beta-NiZn [Pm3̄m, #221], uniaxially strained by -1.2% along [001] by DFT (PBE) => volume 12.0 Å³ per atom [measured: unstrained NiZn (Pm-3m): volume = 12.30 Å³/atom (diffraction)]